Volume, by material and method

### C4H14O8P2Zn (C2/c)
| source | value | notes |
|---|---|---|
| r2SCAN+rVV10 | 9.36 Å³/atom | calculated |
| measured | 9.91 Å³/atom | 150 K, diffraction |

### CuRhO2 (R-3m)
| source | value | notes |
|---|---|---|
| GGA-PBE | 10.53 Å³/atom | calculated |
| PET-OMAD-S (machine-learned potential) | 10.05 Å³/atom | calculated |
| GGA-PBEsol | 9.966 Å³/atom | calculated |
| r2SCAN+U | 10.34 Å³/atom | calculated |
| LDA | 11.18 Å³/atom | calculated |
| measured | 11.71 Å³/atom | diffraction |

### Gd2Pt (Pnma)
| source | value | notes |
|---|---|---|
| r²SCAN | 25.71 Å³/atom | calculated |
| measured | 25.52 Å³/atom | diffraction |

### K3Fe2O4 (Fddd)
| source | value | notes |
|---|---|---|
| r²SCAN | 15.65 Å³/atom | calculated |
| measured | 16.22 Å³/atom | diffraction |

### K3Fe5(PO4)6 (C2/c)
| source | value | notes |
|---|---|---|
| r2SCAN+U | 14.25 Å³/atom | calculated |
| measured | 14.05 Å³/atom | 293 K, diffraction |

### double perovskite Sr2FeMoO6 (I4/mmm)
| source | value | notes |
|---|---|---|
| GGA-PBEsol | 12.19 Å³/atom | calculated |
| MACE-MPA-0 (machine-learned potential) | 12.95 Å³/atom | calculated |
| r²SCAN | 12.33 Å³/atom | calculated |
| r2SCAN+U | 12.35 Å³/atom | calculated |
| measured | 12.28 Å³/atom | diffraction |

### Ru7B3 (P63mc)
| source | value | notes |
|---|---|---|
| GGA-PBEsol | 11.18 Å³/atom | calculated |
| r²SCAN | 11.33 Å³/atom | calculated |
| LDA | 10.99 Å³/atom | calculated |
| PET-MAD-S 1.6 (machine-learned potential) | 11.34 Å³/atom | calculated |
| GGA-PBE | 11.53 Å³/atom | calculated |
| measured | 11.37 Å³/atom | diffraction |

### Cs2IrF6 (P-3m1)
| source | value | notes |
|---|---|---|
| GGA-PBEsol | 18.5 Å³/atom | calculated |
| SevenNet-l3i5 (machine-learned potential) | 20 Å³/atom | calculated |
| HSE | 19.7 Å³/atom | calculated |
| GGA-PBE | 20.31 Å³/atom | calculated |
| r²SCAN | 18.69 Å³/atom | calculated |
| measured | 18.78 Å³/atom | 296 K, diffraction |